Calculated properties

According to r2SCAN+D3(BJ)-ATM, the chalcopyrite CdGeAs2 (110) surface (12.6 Å film) has a calculated band gap of 0.86 eV. When bulk CdGeAs2 (I-42d) is measured, the band gap is 0.57 eV. According to PW91, the FeSi-type OsSi (001) surface (4.7 Å film) has a calculated band gap of 0.00 eV. As measured, bulk OsSi (P213) has a band gap of 0.34 eV (direct). At the r2SCAN level, the ordered Ga0.5Al0.5As (010) surface (Cm) (4.0 Å film) shows a surface energy of 0.60 J/m². At the LDA level, the TiGeSi (010) surface (Imm2) (3.5 Å film) shows an ionization potential of 5.01 eV. At the PBE level, a nanosheet of ordered W0.5Mo0.5O3 (Pmn21) (2 layers) shows a mean electron effective mass of 0.51 electron masses. According to PBEsol, VTiSi2 (Immm) has a calculated band gap of 0.00 eV. At the HSE06@PBE level, the SnO2 (0001) surface (P3221) (12.8 Å film) shows an ionization potential of 8.79 eV. In the lab, SnO2 (rutile, P42/mnm) shows an ionisation energy of 8.5 eV. According to PBE+U, Ti2GeO6 (C2) has a volume of 16.7 Å³ per atom. According to r2SCAN, full-Heusler Pd2LiGe has a lattice constant a of 6.027 Å. Experiment gives Pd2LiGe (Fm-3m) a = 6.01 Å (Heusler (L2_1A type), X-ray diffraction). At the PBE level, the cubic GaN (110) surface (7.9 Å film) shows an electron affinity of 4.16 eV. In experiments on GaN (P63mc), the electron affinity is 4.1 eV (n-type). According to r2SCAN, the VRuO4 (010) surface (Cmmm) (9.9 Å film) has a work function of 6.27 eV. According to PBEsol, the ordered In0.5Ga0.5Sb (11-20) surface (P3m1) (6.7 Å film) has an electron affinity of 4.46 eV. At the PBE level, a (110) thin film of ZnO (about 10 Å thick, with Ni for the outermost Zn) shows a mean distance to the nearest neighbour of 1.926 Å, a height between the outermost atoms of 7.967 Å and a distance from a replaced site to the nearest atom of the rest of the film of 1.802 Å. According to r2SCAN, a Sr_La center in rhombohedral AlLaO3 (12.5% Sr) has a lattice constant a of 5.357 Å, a lattice constant c of 13.11 Å, a mean distance from the doped site to its 12 nearest neighbours of 2.714 Å and a change in volume per atom of -0.136 %. According to r2SCAN, ordered In0.2Ga0.6Al0.2P (R3m) has a hole mass (harmonic mean over directions) of 0.317 m_e. According to PBEsol, the (11-20) surface of CdZn2SeTe2 (P3m1) (6.4 Å film) has a mean distance to the nearest neighbour of 2.529 Å, a distance between the film's outermost nuclei of 5.034 Å and a shortest distance between two atoms of 2.384 Å. According to PBE, NaLiCu2Hf4Se10 (Amm2) has a calculated band gap of 0.53 eV. At the PBE level, the Sn2CSi (11-20) surface (P3m1) (5.9 Å film) shows a work function of 4.72 eV. According to revPBE+D3(BJ), zinc-blende AlP (F-43m) has a calculated smallest direct gap of 3.278 eV. When it is measured, the smallest direct gap is 3.6 eV (298 K). According to PBEsol, a V_Mn^0 center in Mn2SrAs2 (P-3m1) (30-atom cell) (remark: not the ground state) has a mean outward shift of the defect site's first shell of neighbours of 0.045 Å and a largest shift of a host atom of 0.105 Å. At the PET-OMat-S (machine-learned potential) level, PtNiCoFe (Imm2) shows a volume of 12.4 Å³ per atom. At the HSE06@PBE level, the CaSeO4 (001) surface (I41/a) (5.8 Å film) shows a calculated smallest direct gap of 5.660 eV. At the TPSS level, a Hg_Al center in ordered In0.5Al0.5N (I-42d) (1 in 10) (remark: doubtful: it includes the strain energy of another functional's geometry) shows a substitution energy of 7.05 eV. According to LDA, the Co2CaAs2 (100) surface (I4/mmm) (8.0 Å film) has a work function of 4.48 eV. At the PBE+D3(BJ) level, a nanosheet of 3R-WS2 (2 layers) (remark: doubtful) shows an electron affinity of 3.91 eV. According to LDA, TiSnSe (P3m1) (remark: doubtful: it includes the strain energy of another functional's geometry) has a formation energy of -0.62 eV per atom. At the r2SCAN level, Ti substituting for Sc (site 3 of 3) in ScAlN2 (Cm) (1 in 6) shows a net spin moment of the cell of 0.998 μB and a largest spin moment on one atom of 0.598 μB. At the r2SCAN level, a Cu_i^0 center in Co2MgS4 (Fd-3m) (28-atom cell) shows a net spin moment of the cell of 0.906 μB and a largest spin moment on one atom of 0.820 μB. According to PBE, CdPd5Se (P4/mmm) has a lattice constant a of 4.066 Å and a lattice constant c of 7.133 Å. When it is measured, a = 4.006, c = 7.005 Å (powder XRD). At the SevenNet-0 (machine-learned potential) level, the CrPdSb2 (10-10) surface (P-3m1) (10.6 Å film) shows a surface energy of 0.58 J/m². At the PET-MAD-S 1.6 (machine-learned potential) level, a V_Ge^0 center in ordered Si0.5Ge0.25Sn0.25 (Pmm2) (32-atom cell, from the pure elements) shows a formation energy of 2.32 eV. At the PBE level, CaMgF4 (Cmmm) shows a lattice constant a of 6.978 Å, a lattice constant b of 7.130 Å and a lattice constant c of 3.329 Å.